Simulation summary

Calculations on trigonal SrBeSbH (space group P3m1, trigonal) (+3% [0001] uniaxial strain, lateral dimensions fixed) with DD-PBE0 yield a computed energy gap of 1.95 eV.

Calculations on monoclinic In2Al5N4As3 (space group Cm, monoclinic) with DFT-r2SCAN yield a density of 4.767 g/cm^3, a mean distance to the closest neighbouring atom of 2.061 Å, a lattice parameter a of 15.39 Å, a unit-cell edge length b of 3.546 Å, a cell parameter along the c axis of 8.809 Å and a lattice parameter β (conventional cell) of 110.8 deg.

With DFT-PBEsol, we obtain for rhombohedral HgBe4STe4 (space group R3m, rhombohedral) a directionally averaged hole effective mass (harmonic mean) of 0.295 m0, a G_VRH of 29.49 GPa, a Young's modulus E in the Hill approximation of 75.61 GPa, a C11 of 93.87 GPa and a C12 of 36.32 GPa.

Calculations on triclinic Na3InI5Cl (space group P1, triclinic) with DFT-HSE06 (remark: doubtful: it includes the strain energy of another functional's geometry) yield a formation energy referenced to the R-3 phases of Na3InCl6 and Na3InI6 of 7.574 meV atom⁻¹.

With DFT-r2SCAN, we obtain for Pb3CdSe4 (space group C2/m) (-2.25% biaxial strain in the (010) plane) (remark: doubtful) a static relative permittivity of 114.8.

Calculations on monoclinic C3FN (space group P2_1/m, monoclinic) with HSE06+D3 yield a computed Eg (direct) of 6.076 eV.

Calculations on hexagonal Zr3IrCu2Zn3 (space group P-62m, hexagonal) with MACE-MPA-0 (machine-learned potential) yield a B0 of 114 GPa.

Calculations on Sn2Ge3 (space group Imma) with DFT-PBEsol yield a B0 of 54 GPa.

Calculations on cubic MgScCu4 (space group F-43m, cubic) (same cell size and shape as MgYCu4) with HISS yield an electronic density of states near the Fermi level (within about 0.2 eV) of 0.410 states/eV per atom.

Calculations on cubic TiNi2 (space group Fd-3m, cubic) (+1.6% [001] uniaxial strain, lateral dimensions fixed) with PET-OMAD-S (machine-learned potential) yield a lowest zone-centre optic mode frequency (negative when imaginary) of 29.00 cm^-1.

With DFT-HSE06, we obtain for tetragonal MgIr4Zn2Ga (space group P4/mmm, tetragonal) an electronic density of states near the Fermi level (within about 0.2 eV) of 0.251 states/eV per atom.

Calculations on HfNbAl4 (space group F-43m) with PET-MAD-S 1.6 (machine-learned potential) yield a volume of 16.3 Å³/atom.

With DFT-PBEsol, we obtain for tetragonal TaAgGa2 (space group P4/mmm, tetragonal) a lowest zone-centre optic mode frequency (negative when imaginary) of 96.11 cm^-1.

Calculations on monoclinic HfPbGe2O8 (space group P2/m, monoclinic) (same cell size and shape as HfSnGe2O8) with mBJ yield a computed Eg (direct) of 2.290 eV.

Calculations on monoclinic Ba3Sc2ZrSO8 (space group C2/m, monoclinic) with MACE-MPA-0 (machine-learned potential) yield a B0 of 115 GPa.

In experiments on unstrained MoGe2 (Pnma), the volume is 15.65 Å³/atom (diffraction). Calculations on β-MoGe2 (space group I4/mmm, tetragonal) (uniaxially strained by +1.6% along [001]) with DFT (LDA) yield a volume of 14.7 Å³/atom.

Calculations on rhombohedral Pt4Ag (space group R-3m, rhombohedral) with EAM (force field) yield a lowest zone-centre optic mode frequency (negative when imaginary) of 38.85 cm^-1.

Calculations on ErSi2 (space group I41/amd) with DFT-r2SCAN (remark: doubtful: it relaxed to a cell whose proportions differ from the given one's by over 8%) yield a computed energy gap of 0.00 eV.

Calculations on CdZn3Se3Te (space group R3m) with DFT-HSE06 yield a computed energy gap of 1.89 eV.

Calculations on tetragonal TiWAl (space group I4mm, tetragonal) with DFT-PBEsol yield an electronic density of states near the Fermi level (within about 0.2 eV) of 1.035 states/eV per atom, a mean Fermi speed of 2.361 10⁵ m/s, a G_VRH of 42.94 GPa, a Young's modulus E in the Hill approximation of 118.7 GPa, a C11 of 205.8 GPa and a C12 of 201.0 GPa.

With DFT-r2SCAN, we obtain for LaGe2TaO8 (space group I-4m2) an E_form of -2.48 eV atom⁻¹.

With DFT-PBEsol, we obtain for orthorhombic Ca4Ag3AuP4 (space group Imm2, orthorhombic) an E_form of -0.82 eV atom⁻¹.

With PBEsol+D3(BJ), we obtain for tetragonal Na2BaSrAs2 (space group P-4m2, tetragonal) (remark: doubtful) a static relative permittivity of 10.3.

Calculations on orthorhombic BaSrCo3O5 (space group Amm2, orthorhombic) with DFT-HSE06 (remark: doubtful: the cell isn't fully relaxed) yield an electronic density of states near the Fermi level (within about 0.2 eV) of 0.074 states/eV per atom, a DOS spin polarization near EF of -37.91 % and a largest local magnetic moment (spin contribution) of 2.629 μ_B.

With DFT-HSE06, we obtain for trigonal K2PbF6 (space group P-3m1, trigonal) a computed energy gap of 5.72 eV.

Calculations on rhombohedral CsTlBr2 (space group R-3m, rhombohedral) with RPA@r2SCAN yield an E_form of -1.57 eV atom⁻¹.

Calculations on tetragonal Li2BaGeO4 (space group I-42m, tetragonal) with SevenNet-l3i5 (machine-learned potential) yield a G_VRH of 32.88 GPa, a Young's modulus E in the Hill approximation of 85.86 GPa, a C11 of 123.5 GPa, a C12 of 61.01 GPa, a C13 of 50.01 GPa and a C33 of 100.2 GPa.

With DFT-HSE06, we obtain for monoclinic AlGa3P2Sb2 (space group C2, monoclinic) ((100) in-plane biaxial strain of -3%, no out-of-plane cell relaxation) a computed Eg (direct) of 1.892 eV.

Calculations on monoclinic PbS (space group P2_1/m, monoclinic) (at 6 gigapascals) with DFT (LDA) yield a lowest zone-centre optic mode frequency (negative when imaginary) of 37.76 cm^-1.

Calculations on rhombohedral VFeO3 (space group R3, rhombohedral) with rVV10 (remark: doubtful: it includes the strain energy of another functional's geometry) yield an E_form of -1.97 eV atom⁻¹.

With DFT (LDA), we obtain for trigonal Pb3Sn3S4Se2 (space group P3m1, trigonal) a lowest zone-centre optic mode frequency (negative when imaginary) of 30.72 cm^-1.

With DFT-r2SCAN, we obtain for trigonal Ga2Al2PBi3 (space group P3m1, trigonal) a lowest zone-centre optic mode frequency (negative when imaginary) of 27.21 cm^-1, an average κL at 300 K of 8.588 W m⁻¹ K⁻¹, a κL perpendicular to c at 300 K of 9.824 W m⁻¹ K⁻¹ and an isotopically pure lattice thermal conductivity κ_pure at 300 K, averaged over x, y and z of 8.629 W m⁻¹ K⁻¹.